Computed values

compound  symmetry  system  theory  volume [Å³ per atom]  lab value
HfAgZnIn  P4mm, #99  -  HISS  19  -
Mg₂SiO₄  I4̄2d, #122  -  AM05  11  Mg2SiO4 (Pnma): volume = 10.34 Å³/atom (diffraction)
MgZn₂O₃  P3m1, #156  (0001) biaxial strain, ε = +3%  rigid-ion Morse (force field)  12  -
La₂Te₃  R3̄c, #167  -  r²SCAN+D3(BJ)  41  -
Sr₂CuGa₃  P6̄m2, #187  -  MS-PBEl  25  -
AuGeAs2  C2/m  at 20 GPa  r²SCAN+SOC  17  -
Cd₂Zn₂SSe₃  Amm2, #38  -  HSE06  25  -
Ru₂As₃Bi  Pm, #6  -  PET-OMAD-S (machine-learned potential)  18  -